Computed values

With B3LYP, we obtain for Y5Pb3 [P63/mcm] an average volume per atom of 30.2 Å3/atom.

With revTPSS, we obtain for rubidium cobalt fluoride (RbCoF₃) [Pm-3m] an average volume per atom of 14.2 Å3/atom.

Calculations on lithium zinc phosphide (LiZnP) [F-43m] with rev-vdW-DF2 yield an average volume per atom of 15.6 Å3/atom. When LiZnP (F-43m) is measured, the volume is 16.08 Å³/atom (diffraction).

Calculations on BaY2CuO5 [Pnma] with PBE+D3 yield an average volume per atom of 13.7 Å3/atom. In the lab, it shows a volume of 13.64 Å³/atom (293 K, diffraction).

With rev-vdW-DF2, we obtain for Mg₁₀Si₃O₁₈H₄ [Pnn2] an average volume per atom of 9.0 Å3/atom. In the lab, it shows a volume of 8.94 Å³/atom (diffraction).

Calculations on tantalum chloride (TaCl₄) [C2/m] with HSE06 yield an average volume per atom of 31.2 Å3/atom. Experiment gives it a volume of 24.57 Å³/atom (diffraction).

With r²SCAN, we obtain for rhenium silicide (Re₄Si₇) [Cm] an average volume per atom of 13.7 Å3/atom.

Calculations on CrC6O6 [Pnma] with r²SCANh yield an average volume per atom of 15.5 Å3/atom. Measurements on CrC6O6 (Pnma) find a volume of 14.88 Å³/atom (11 K, diffraction).

Calculations on spinel Ni₃S₄ with RPBE yield an average volume per atom of 15.6 Å3/atom. Experimentally, Ni3S4 (Fd-3m) has a volume of 16.05 Å³/atom (diffraction).

Calculations on the Nb-Co compound NbCo₃ [P6₃mc] with rev-vdW-DF2 yield an average volume per atom of 12.1 Å3/atom.

With PBEsol, we obtain for Cr7C3 [Pnma] an average volume per atom of 9.1 Å3/atom. Measurements on Cr7C3 (Pnma) find a volume of 9.63 Å³/atom (diffraction).

Calculations on Fe₂Se₃O₉ [P6₃/m] with r²SCAN+D3 (remark: D3 may have made this false) yield an average volume per atom of 13.9 Å3/atom. In experiments on it, the volume is 14.04 Å³/atom (293 K, diffraction).

Calculations on enargite-type Cu₃PS₄ with r²SCANh yield an average volume per atom of 17.2 Å3/atom. In the lab, Cu3PS4 (Pmn21) shows a volume of 17.52 Å³/atom (diffraction).

Calculations on powellite (MoCaO₄) with HSEsol yield an average volume per atom of 12.6 Å3/atom. As measured, MoCaO4 (I41/a) has a volume of 12.98 Å³/atom (diffraction).

With AM05, we obtain for calcite-type ZnCO₃ an average volume per atom of 9.4 Å3/atom. In the lab, it shows a volume of 9.39 Å³/atom (diffraction).

Calculations on zinc-blende BP [F-43m] with PBE yield an average volume per atom of 11.8 Å3/atom. Experiment gives it a volume of 11.77 Å³/atom (diffraction).

Calculations on beta-Na2S2 [P63/mmc] with r²SCAN0 yield an average volume per atom of 21.9 Å3/atom. Experiment gives Na2S2 (R-3m) a volume of 26.23 Å³/atom (diffraction).

Calculations on Zr3Al [Pm-3m] with r²SCANh yield an average volume per atom of 20.9 Å3/atom. When it is measured, the volume is 21.18 Å³/atom (diffraction).

Calculations on Th3P4-type La₃Te₄ with AM05 yield an average volume per atom of 31.0 Å3/atom. Measurements on it find a volume of 31.79 Å³/atom (diffraction).

Calculations on Ti4O7 [P-1] with BLYP yield an average volume per atom of 11.1 Å3/atom. Measurements on it find a volume of 10.57 Å³/atom (diffraction).

With rVV10, we obtain for zinc-blende GaSb [F-43m] an average volume per atom of 30.5 Å3/atom.

Calculations on cubic SnCsCl₃ with SCAN yield an average volume per atom of 34.2 Å3/atom. As measured, it has a volume of 33.35 Å³/atom (diffraction).

Calculations on the Co-V-Ga compound Co₂VGa [Fm-3m] with MS2 yield an average volume per atom of 11.7 Å3/atom. In experiments on Co2VGa (Fm-3m), the volume is 12.08 Å³/atom (diffraction).

With MS2, we obtain for fcc Pb an average volume per atom of 29.7 Å3/atom. In the lab, it shows a volume of 30.33 Å³/atom (diffraction).